Calculations on TaO2 (space group I41/a) with DFT-PBEsol (remark: doubtful: the gap is so narrow that the bands may be crossed or inverted) yield a computed band gap of 0.04 eV. When TaO2 (P42/mnm) is measured, the band gap is 0.3 eV (film, spectroscopic ellipsometry).

Calculations on Cu₃Ag₃O₂ (copper silver oxide) (space group P1) with DFT-HSE06 yield a volume of 13.3 Å³/atom.

Calculations on the (100) face of MgZn₂S₂Se (space group Imm2) (d_slab = 5.8 Å) with DFT-r2SCAN yield an electron affinity of 3.23 eV.

With DFT-HSE06, we obtain for the (112̄0) face of TiNb₂Ru₃ intermetallic (space group P3̄m1) (d_slab = 4.4 Å) a computed band gap of 0.00 eV.

With GW (G₀W₀@PBEsol), we obtain for Ga2SeS (space group P2/m) a computed band gap of 2.17 eV.

With N12, we obtain for Sn replacing Ti (Sn_Ti) in Ti₃N (titanium nitride) (space group R3̄c) (sublattice concentration 1/24) a substitution energy of 1.41 eV.

Calculations on ScHI2 (space group R3m) with DFT (LDA) yield a hole mass (harmonic mean over directions) of 1.335 m_e.

Calculations on Sc₂In₂GaN₅ (scandium indium gallium nitride) (space group Immm) with SevenNet-l3i5 (machine-learned potential) yield a lowest optical phonon at the zone centre (negative if imaginary) of -33.28 cm⁻¹.

With DFT-HSE06, we obtain for TaPd₂ intermetallic (space group Fmmm) a volume of 15.7 Å³/atom. Measurements on TaPd2 (Immm) find a volume of 15.36 Å³/atom (diffraction).

With DFT (LDA), we obtain for the (010) face of Ga₂AlP₃ (gallium aluminum phosphide) (space group Cc) (d_slab = 17.3 Å) an ionization energy of 5.51 eV.

With DFT-r2SCAN, we obtain for Co substituting for Rh in VRh (space group P4/mmm) (1 in 16) a density of states within about 0.4 eV of the Fermi level of 1.027 states/eV per atom.

Calculations on neutral H in an interstitial position (Hᵢ) in MgCd₄SeTe₄ (space group Cm) (30-atom host supercell) with WC (remark: doubtful: the moment doesn't fit the electron count, so bands are partly filled on this k-mesh) yield a net spin moment of the cell of 0.889 μB and a largest spin moment on one atom of 0.121 μB.

Calculations on F replacing N (F_N) (site 2 of 2) in Ta₅CN₄ (space group P6̄m2) (sublattice concentration 1/16) with DFT-PBEsol yield a density of states within about 0.4 eV of the Fermi level of 0.240 states/eV per atom.

Calculations on Ga replacing In (Ga_In) in ScInMn₂O₆ (scandium indium manganese oxide) (space group R3) (sublattice concentration 1/4) with HISS yield a computed gap between filled and empty levels of 1.485 eV, a net spin moment of the cell of 32 μB and a largest spin moment on one atom of 4.239 μB.

With HSE12, we obtain for Tl2Pb2Se3 (space group P-1) a computed widest gap near the Fermi level of 0.723 eV and a computed gap between filled and empty levels of 0.723 eV.

Calculations on the (100) face of ScHf₂Si₂ (scandium hafnium silicide) (space group P4/mbm) (d_slab = 10.5 Å) with r2SCAN+SOC yield a density of states within about 0.2 eV of the Fermi level of 0.922 states/eV per atom.

Calculations on Ge substituting for Si (next to 6 Ni, 1 Ru and 6 Si) in RuNi3Si4 (space group R3) (1 in 16) with r2SCAN+SOC yield a density of states within about 0.4 eV of the Fermi level of 0.292 states/eV per atom.

With DFT-PBEsol, we obtain for Ru₄Si₃Ge₃ (space group C222) an energy of mixing from Ru2Ge3 and Ru2Si3 in the P-4c2 structure of 19.48 meV/atom.

With PET-MAD-S 1.6 (machine-learned potential), we obtain for Zr₃Pt₃ZnGa₂ intermetallic (space group Amm2) a formation energy of -1.03 eV/atom.

With DFT (LDA), we obtain for the (001) face of AgBS₂ (space group C2/c) (d_slab = 9.2 Å) (remark: doubtful: it includes the strain energy of another functional's geometry) a surface energy of 0.53 J/m2.

With mBEEF, we obtain for the (110) face of La₂CoAg intermetallic (space group P2₁/m) (d_slab = 10.3 Å) (remark: doubtful: it includes the strain energy of another functional's geometry) a surface energy of 0.67 J/m2.

Calculations on a neutral In vacancy in RbTl2InBr4 (space group P2/m) (32-atom cell, from the pure elements) with mBEEF (remark: doubtful: it includes the strain energy of another functional's geometry) yield a formation energy of 0.89 eV.

Calculations on Mo replacing Fe (Mo_Fe) in FeIr₃ intermetallic (space group Pm3̄m) (x_Mo = 11.1%) with DFT-PBEsol yield a density of states within about 0.4 eV of the Fermi level of 1.160 states/eV per atom, a spin polarisation near the Fermi level of 13.05 %, a net spin moment of the cell of 22.61 μB and a largest spin moment on one atom of 2.623 μB.

With HSE03, we obtain for the (010) surface of Ba2SrReO6 (space group C2/m) (11.9 Å film) (remark: doubtful: it includes the strain energy of another functional's geometry) a surface energy of 0.78 J/m2.

Calculations on Se replacing F (Se_F) (site 2 of 3) in Ba₂F₅ (barium fluoride) (space group Ibam) (sublattice concentration 1/20) with DFT-HSE06 (remark: doubtful: the average over energy may be far from the value at the Fermi level itself, and can even change the other way) yield a density of states within about 0.4 eV of the Fermi level of 0.101 states/eV per atom.

Calculations on a neutral Mg-site vacancy (V_Mg) (site 2 of 3) in Ba₂Mg₄In₃Ga intermetallic (space group P4̄m2) (30-atom simulation cell, with respect to the elemental phases) with r2SCAN+SOC (remark: doubtful: it includes the strain energy of another functional's geometry) yield a formation energy of 1.45 eV.

Calculations on a neutral S-on-In antisite defect (S_In) in Sc₄InC₂S (space group P6̄m2) (32-atom host supercell) with MS-PBEl yield a density of states within about 0.4 eV of the Fermi level of 0.242 states/eV per atom.

Calculations on Ca3PdGa3Ge2 (space group P-62m) with DFT-r2SCAN yield a volume of 20.3 Å³/atom.

With PBEsol+D3(BJ), we obtain for a neutral As-site vacancy (V_As) (site 4 of 5) in InAl₇PAs₇ (space group Cm) (32-atom host supercell) (remark: doubtful) a net spin moment of the cell of 0.058 μB and a largest spin moment on one atom of 0.003 μB.

Calculations on Sc₃Zn₇Ga₂ intermetallic (space group C2/m) with DFT-r2SCAN yield a lattice constant a of 9.059 Å, a lattice constant b of 5.232 Å, a lattice constant c of 8.828 Å, a density of 6.178 g/cm³, a mean distance to the nearest neighbour of 2.668 Å and a β of the conventional cell of 109.9 °.

With DFT-PBEsol, we obtain for Mg replacing In (Mg_In) (next to 4 Sb) in InAlPSb (space group R3m) (sublattice concentration 1/8) (remark: doubtful) a net spin moment of the cell of 0.239 μB and a largest spin moment on one atom of 0.019 μB.

Calculations on the (001) surface of HfB12 (space group Fm-3m) (3.7 Å film) with DFT-PBEsol yield a surface energy of 3.90 J/m2.